DFT results

At the r2SCAN meta-GGA level, the AcNaS2 (001) surface [I41/amd] shows an ionization potential of 4.67 eV.
At the r2SCAN meta-GGA level, the (100) surface of Li2SrSnTe4 [I-42m] shows an ionization potential of 5.99 eV.
At the r2SCAN meta-GGA level, the (100) surface of Y2Mo4O15 [P21/c] shows an ionization potential of 8.42 eV.
At the r2SCAN+rVV10 level, the BaHfB2O6 (0001) surface [R-3c] shows an ionization potential of 4.39 eV.
According to r2SCAN+rVV10, the Mg2SCl2 (0001) surface [P-3m1] has an ionization potential of 7.09 eV.
At the r2SCAN meta-GGA level, the beta-trisilicon tetranitride (11-20) surface shows an ionization potential of 5.22 eV.
At the r2SCAN meta-GGA level, the (011) surface of CsB3O5 (caesium triborate) [P212121] shows an ionization potential of 4.76 eV.
According to r2SCAN meta-GGA, the SnAl2O5 (110) surface [Cmcm] has an ionization potential of 7.00 eV.
At the r2SCAN meta-GGA level, the ZnCu2SiSeS3 (010) surface [Pc] shows an ionization potential of 5.31 eV.
Measurements on Sb2Se3 (orthorhombic, Pbnm setting, Pnma) find an ionisation energy of 5.13 eV ((100) face, XPS valence band edge and secondary electron cut-off). According to r2SCAN+rVV10, the (0001) surface of Sb2Se3 (diantimony triselenide) [P-3m1] has an ionization potential of 5.44 eV.
According to r2SCAN meta-GGA, the TiK3S3 (11-1) surface [C2/m] has an ionization potential of 1.68 eV.
At the r2SCAN+rVV10 level, the Ag2BaGeS4 (001) surface [I-42m] shows an ionization potential of 5.23 eV.